Computed values

At the PBE level, Na substituting for Sr in tetragonal PbSrTi2O6 (lead strontium titanium oxide) (P4mm) (1/4 substitution) shows a lattice parameter along the a axis of 3.814 Å, a lattice parameter c of 9.312 Å, a mean distance between the dopant and its 12 nearest neighbours of 2.892 Å and a ΔV/V (per-atom volumes) of 7.304 %.

In experiments on Ba3Cd2As4 (C2/m), a = 17.089, b = 4.608, c = 7.304 Å (single crystal, 296 K, single-crystal X-ray diffraction, on the paper's own axes). According to PBE, monoclinic Ba3Cd2As4 (barium cadmium arsenide) (C2/m) has a lattice parameter along the a axis of 17.25 Å, a b-axis lattice constant of 4.648 Å, a lattice parameter c of 7.406 Å, a ρ_calc of 5.652 g cm⁻³, an average nearest-neighbour interatomic distance of 2.924 Å and a conventional unit cell angle β of 112.1 degrees.

In the lab, Cu (fcc, Fm-3m) shows a density of 8.9 g/cm³. According to r2SCAN, hcp copper has a lattice parameter along the a axis of 2.534 Å, a lattice parameter c of 4.135 Å, a ρ_calc of 9.182 g cm⁻³, an average nearest-neighbour interatomic distance of 2.532 Å and a minimum interatomic distance of 2.532 Å.

According to PBEsol, trigonal intermetallic MnFeCo (P3m1) has a lattice parameter along the a axis of 2.420 Å, a lattice parameter c of 5.945 Å, a ρ_calc of 9.345 g cm⁻³, an average nearest-neighbour interatomic distance of 2.399 Å and an average distance between Co and its 12 nearest neighbours of 2.431 Å.

According to PBEsol, monoclinic TiSi3O8 (C2) has a lattice parameter along the a axis of 7.464 Å, a b-axis lattice constant of 7.496 Å, a lattice parameter c of 7.427 Å, a ρ_calc of 2.079 g cm⁻³, an average nearest-neighbour interatomic distance of 1.634 Å and an average distance between Ti and its 4 nearest neighbours of 1.798 Å.

According to PBE, As substituting for Si (site 4 of 4) in W3MoSi8 (P2/m) (1 in 16) has a lattice parameter along the a axis of 4.564 Å, a b-axis lattice constant of 4.576 Å, a lattice parameter c of 7.919 Å, a mean distance between the dopant and its 10 nearest neighbours of 2.671 Å and a ΔV/V (per-atom volumes) of 1.100 %.

According to PBEsol, Fe3Co2Pt (P4/mmm) has a lattice parameter along the a axis of 3.768 Å and a lattice parameter c of 9.970 Å.

According to r2SCAN, C substituting for N (site 4 of 4) in monoclinic Mg2GeSiN4 (Pc) (1/16 substitution) has a lattice parameter along the a axis of 5.127 Å, a b-axis lattice constant of 6.551 Å, a lattice parameter c of 5.370 Å, a mean distance between the dopant and its 4 nearest neighbours of 1.998 Å and a ΔV/V (per-atom volumes) of 1.199 %.

When BeBr2 (Ibam) is measured, a = 5.569, b = 10.405, c = 5.543 Å (diffraction, on the paper's own axes). According to r2SCAN+D3(BJ), orthorhombic beryllium bromide (Ibam) has a lattice parameter along the a axis of 5.523 Å, a b-axis lattice constant of 10.42 Å and a lattice parameter c of 5.521 Å.

At the PBEsol level, trigonal Mg2AsI (P3m1) shows a lattice parameter along the a axis of 4.118 Å, a lattice parameter c of 7.185 Å, a ρ_calc of 3.941 g cm⁻³, an average nearest-neighbour interatomic distance of 2.694 Å and a minimum interatomic distance of 2.611 Å.

According to PBEsol, Y2Sc2AlPN4 (Imm2) has a lattice parameter along the a axis of 3.429 Å, a b-axis lattice constant of 4.539 Å and a lattice parameter c of 18.32 Å.

At the PBEsol level, N substituting for O (next to 3 Cd and 1 Zn) in trigonal CdZnO2 (cadmium zinc oxide) (P3m1) (5.56% N-doped, at a (0001) biaxial strain of -2.4% (ordered structure's axes)) shows a lattice parameter along the a axis of 3.292 Å, a lattice parameter c of 5.772 Å, a mean distance between the dopant and its 4 nearest neighbours of 2.082 Å and a ΔV/V (per-atom volumes) of 0.233 %.